Calculations on In3P2Sb (space group I-4m2) with DFT-HSE06 yield a calculated electronic band gap of 0.69 eV.
With PET-OMAD-S (machine-learned potential), we obtain for SnSi7 (space group P3m1) a Voigt–Reuss–Hill shear modulus of 40.10 GPa, a polycrystalline Young's modulus (Hill) of 103.0 GPa, a c11 of 136.9 GPa, a c12 of 54.71 GPa, a c13 of 40.81 GPa and a c33 of 168.7 GPa.
Calculations on LiAu3 (space group Pm-3m) with DFT-PBEsol yield a bulk modulus B of 131 GPa.
With PET-OMAD-S (machine-learned potential), we obtain for In2AlSbAs2 (space group I-4m2) (remark: without LO-TO splitting) an ω_max(Γ) of 325 1/cm.
With DFT-PBEsol, we obtain for ZnAl (space group Fd-3m) an average Fermi velocity of 13.36 10⁵ m/s.
With revPBE, we obtain for GaBNP (space group P3m1) ((0001) in-plane biaxial strain of -3%) an electron effective mass of 0.24 mₑ.
With DFT-r2SCAN, we obtain for Ti2MoAl5 (space group P4/mmm) a bulk modulus B of 131 GPa.
With DFT-PBEsol, we obtain for 211 MAX phase Ti2CAl a volume per atom of 13.6 A^3/atom.
With WC, we obtain for Cu3Au-type Pt3In a bulk modulus B of 218 GPa.
Calculations on Sc2InAlN4 (space group Cmmm) with DFT-r2SCAN yield a cell parameter a of 6.297 Å, a cell length b of 8.931 Å, a length of lattice vector c of 3.129 Å, a density of 5.430 g/cc and a ⟨dNN⟩ of 2.174 Å.
As measured, MgS (Fm-3m) has a volume of 17.61 Å³/atom (diffraction). Calculations on niningerite (MgS) with DFT-PBEsol yield a volume per atom of 17.4 A^3/atom.
As measured, Ba (Im-3m) at ambient pressure has a bulk modulus of 10.3 GPa (300 K). With DFT-PBEsol, we obtain for bcc Ba (at a pressure of 3 GPa) a bulk modulus B of 16 GPa.
Calculations on AlIn3Sb4 (space group P-43m) with DFT-PBEsol yield a Voigt–Reuss–Hill shear modulus of 21.87 GPa, a polycrystalline Young's modulus (Hill) of 56.36 GPa, a maximum zone-centre phonon frequency ω_max of the modelled cell of 290.4 1/cm, a ΔE_mix vs. F-43m AlSb and F-43m InSb of 5.638 meV atom⁻¹, a Poisson's ratio (Voigt–Reuss–Hill average) of 0.288 and a HV (empirical estimate) of 3.303 GPa.
Calculations on CaZnO2 (space group I41/amd) with DFT (LDA) yield an electron effective mass of 0.34 mₑ.
With DFT-PBEsol, we obtain for AgCuIn3 (space group P3m1) a density of 8.302 g/cc, a ⟨dNN⟩ of 2.774 Å, a cell parameter a of 4.558 Å, a length of lattice vector c of 5.736 Å and an In-site bond distance averaged over the first neighbor shell of 3.020 Å.
Calculations on ZrC (space group Fm-3m) (using the TaC cell parameters) with DFT-PBEsol yield a ⟨dNN⟩ of 2.219 Å and a Zr-site bond length averaged over the 6 nearest neighbours of 2.219 Å.
With DFT-PBEsol, we obtain for MgZn2Se3 (space group I-4m2) a c13 of 49.08 GPa, a c33 of 79.18 GPa, a c44 of 30.03 GPa, a Poisson's ratio (Voigt–Reuss–Hill average) of 0.329, a vL (polycrystal) of 4.394 km/s and a S-wave velocity of the polycrystalline material of 2.217 km/s.
Calculations on vacancy-ordered double perovskite Cs2PtCl6 (space group Fm-3m) with PET-MAD-S 1.6 (machine-learned potential) yield a bulk modulus B of 11 GPa.
Calculations on TiVC2 (space group P4/mmm) with DFT-PBEsol yield a lowest q = 0 optical phonon frequency ν_opt (minus sign if imaginary) of 292.2 1/cm, a phonon-limited in-plane resistivity ρab at 300 K of 34.65 micro-ohm cm, a c-axis ρe-ph at 300 K of 20.45 micro-ohm cm, a λep of 0.707 and a mean free path of electrons at 300 K of 4.328 nm.
Calculations on Y3TlZn2 (space group P-3m1) with DFT-PBEsol yield a calculated electronic band gap of 0.00 eV.
Experiment gives SiO2 (P42/mnm) at ambient pressure an optical gap of 8.75 eV (single crystal, 290 K, optical absorption threshold). With DFT (LDA), we obtain for alpha-quartz SiO2 (space group P3121) (at a pressure of 4 GPa) a calculated smallest direct gap of 6.134 eV.
Calculations on TiW2CN2 (space group P-6m2) with DFT-r2SCAN yield a volume per atom of 10.1 A^3/atom.
With HSE06@PBE, we obtain for Y2O2S (space group P-3m1) (using the La2O2S cell parameters) a calculated smallest direct gap of 3.718 eV.
Measurements on TiNiSn (half-Heusler, F-43m) find an electron mass of 1.9 m_e (polycrystal, 1.3e+19 carriers per cm³, 298 K, density-of-states, derived from Seebeck coefficient and carrier density, minor Ti6Sn5 and Sn phases, Seebeck and Hall). Calculations on half-Heusler TiNiSn (space group F-43m) (at 7.5 GPa) with DFT-r2SCAN yield an electron effective mass of 0.73 mₑ.
With DFT-PBE, we obtain for InBP2 (space group P-4m2) (remark: doubtful: the cell and its end members may not have kept one structure) a ΔE_mix vs. F-43m InP and F-43m BP of 393.0 meV atom⁻¹.
Calculations on RhZn (space group Pm-3m) with DFT (LDA) yield a volume per atom of 12.8 A^3/atom.
Calculations on CaC2 (space group I4/mmm) (+2.4% (100) biaxial strain, out-of-plane dimension fixed) with PET-OMAD-S (machine-learned potential) yield a lowest q = 0 optical phonon frequency ν_opt (minus sign if imaginary) of 210.1 1/cm.
As measured, unstrained BN (cubic, F-43m) has a thermal conductivity of 6 W/(cm K) (polycrystal). Calculations on BN (space group F-43m) (+3% uniaxial strain along [110]) with PET-OMat-S (machine-learned potential) yield a Tr(κL)/3 at 300 K of 653.5 W/mK and a directionally averaged lattice thermal conductivity at 300 K without isotope scattering of 1345 W/mK.
Measurements on unstrained ZnSe (zincblende, F-43m) find a hole mass of 0.6 m_e (300 K). With DFT-PBE, we obtain for ZnSe ((001) in-plane biaxial strain of +2.25%) a direction-averaged hole mass mh (harmonic mean) of 0.223 mₑ, an energy relative to the unstrained structure of 5.284 meV atom⁻¹ and a mean biaxial stress (tension positive) of 1.549 GPa.
Calculations on Rb3AgCl4 (space group Pm-3m) with DFT-PBEsol yield a volume per atom of 31.0 A^3/atom.
With PET-OMAD-S (machine-learned potential), we obtain for Ga2NP (space group P-4m2) a Voigt–Reuss–Hill shear modulus of 64.92 GPa, a polycrystalline Young's modulus (Hill) of 163.8 GPa, a c11 of 223.5 GPa, a c12 of 37.71 GPa, a c13 of 85.14 GPa and a c33 of 166.0 GPa.
In experiments on LiBeAs (P4/nmm), the volume is 14.57 Å³/atom (diffraction). Calculations on LiBeAs (space group P4/nmm) with rSCAN yield a volume per atom of 14.5 A^3/atom.